Calculated properties

| Formula | Space group | Case | Theory | Remark | Result | lab value |
|---|---|---|---|---|---|---|
| Hg2ZnAu2Y2 | P-1, No. 2 | P-1-type order, 75% pairs of dissimilar atoms | r2SCAN | - | modulus of rigidity (Hill average) 28.94 GPa; Young's modulus E in the Hill approximation 78.21 GPa; maximum phonon frequency at Γ (simulation cell) 183.5 cm⁻¹; polycrystalline Poisson's ratio ν (Hill average) 0.351; longitudinal sound speed in the polycrystalline material 3.326 km/s; polycrystalline transverse sound velocity 1.593 km/s | - |
| Mn3FeZn2Al2 | Fmmm | - | LDA (VWN) | - | net magnetic moment μ 1.17 μB/atom | - |
| Ba4SnBr10 | I4/m | - | HSE06 | - | ΔEf -2.16 eV/atom | - |
| SNF3 | Pnma | at 6 GPa | r2SCAN | - | electron effective mass m* 0.73 m_0 | - |
| As2S3 | P21/m | - | r2SCAN+D3(BJ) | - | ⟨dNN⟩ (As site, 5-fold coordination) 2.520 angstrom | - |
| TiHfCa3O7 | I4mm, No. 107 | 4 GPa | DD-PBE0 | - | calculated direct gap Eg,dir 4.040 eV | - |
| HgPb4S5 | R-3m, No. 166 | - | PBEsol | - | directionally averaged hole effective mass (harmonic mean) 0.346 m_0 | - |
| La2MgO4 | Cmce, No. 64 | cell parameters taken from MgIn2O4 | PBEsol | - | calculated direct gap Eg,dir 2.959 eV | - |
| Pb6S2SeTe3 | C2/m, No. 12 | - | LAK | - | volume per atom 33.4 Å³ per atom | - |
| Ir4Pt5 | I4/mmm | on the lattice of Co4Pt5 | SOGGA11 | - | N(E) within ~0.2 eV of EF 1.163 states/eV per atom | - |
| ScAsS | P4/nmm, No. 129 | - | optPBE-vdW | - | ΔEf -1.44 eV/atom | - |
| In2Co | Fm-3m, No. 225 | - | HSE06 | doubtful: a missing or small moment may come from starting with too little spin, or none | N(E) within ~0.2 eV of EF 0.546 states/eV per atom; ⟨vF⟩ 7.956 10⁵ m/s; modulus of rigidity (Hill average) 45.27 GPa; Young's modulus E in the Hill approximation 117.3 GPa; C11 166.8 GPa; C12 60.07 GPa | - |
| Au5Mo | P2/m, No. 10 | ε_biax = +1.6% in the (001) plane, all other strains zero | PBEsol | - | average nearest-neighbor distance 2.809 angstrom; shortest Mo–X distance (X in the first shell) 2.808 angstrom; d_max from Mo to its first coordination shell 2.985 angstrom | - |
| ordered Sr0.25Ca1.75Ni | P1, No. 1 | - | r2SCAN | - | unit cell dimension a 7.255 angstrom; b 7.257 angstrom; cell length c 7.817 angstrom; theoretical density 2.790 g/cm3; average nearest-neighbor distance 2.719 angstrom; shortest Ni–X distance (X in the first shell) 2.317 angstrom | - |
| NbB12 | Fm-3m, No. 225 | - | LAK | - | volume per atom 7.7 Å³ per atom | - |
| AlB2As3 | P63mc, No. 186 | - | HSE06 | - | calculated direct gap Eg,dir 1.291 eV; median photon energy hν for optical transitions 5.760 eV | - |
| NaRbCsAs | P63mc, No. 186 | 4 GPa | TASK | - | calculated direct gap Eg,dir 2.367 eV | - |
| AgVHf | P4/nmm, No. 129 | - | HSE06 | - | N(E) within ~0.2 eV of EF 0.737 states/eV per atom | - |
| CuEuSF | P4/nmm, No. 129 | -1% strain applied along the [001] axis | r2SCAN | - | volume per atom 16.2 Å³ per atom | unstrained CuEuSF (P4/nmm): volume = 16.85 Å³/atom (diffraction) |
| GaYAg2GeO6 | C2, No. 5 | 1.5 GPa | PBEsol | - | directionally averaged hole effective mass (harmonic mean) 1.626 m_0 | - |
| Hg2Cd5Te7 | R3m, No. 160 | biaxially strained by +3% in the (0001) plane | Stillinger-Weber (force field) | - | strain-induced change in total energy 14.15 meV/atom; avg. in-plane stress (+ = tension) 2.164 GPa | - |
| CuRhLu2Ge4 | Amm2, No. 38 | -1% strain applied along the [010] axis | r2SCAN | - | N(E) within ~0.2 eV of EF 0.264 states/eV per atom; strain-induced change in total energy 0.623 meV/atom; uniaxial stress (+ tensile, − compressive) -0.789 GPa | - |
| YGaSn | P6/mmm | - | PBEsol | - | volume per atom 22.9 Å³ per atom | - |
| BiCo2MgO6 | R3, No. 146 | 12 GPa | PBEsol | - | volume per atom 9.4 Å³ per atom | - |
| BiZrEr | P4/nmm, No. 129 | - | MS-B86bl | - | net magnetic moment μ 0.88 μB/atom | - |
| ordered Y3Sc0.5In0.5N4 | P2/m, No. 10 | +1.6% strain applied along the [100] axis | r2SCAN | - | d_max from Sc to its first coordination shell 2.393 angstrom; avg. transverse strain εT -0.338 % | - |
| Al5Ni2Cu2Si3 | Fmm2, No. 42 | - | PET-OMat-S (machine-learned potential) | without LO-TO splitting | highest phonon wavenumber at q = 0 (without LO–TO splitting) 358 cm⁻¹ | - |
| Au2N2C2SO | Pm | - | r2SCAN+D3(BJ) | - | volume per atom 17.4 Å³ per atom | - |
| C14H4Te12 | P-1, No. 2 | 3 GPa | rVV10 | - | volume per atom 18.5 Å³ per atom | - |
| Pb3Cd3LaCe | P-4m2, No. 115 | biaxially strained by -1.2% in the (100) plane | PBEsol | - | volume per atom 25.7 Å³ per atom | - |
| PtNiIr2Ca4N4 | Fmmm, No. 69 | - | PBEsol | - | ΔEf -0.73 eV/atom | - |
| Ni5Li | R32, No. 155 | - | PBEsol | - | net magnetic moment μ 0.44 μB/atom | - |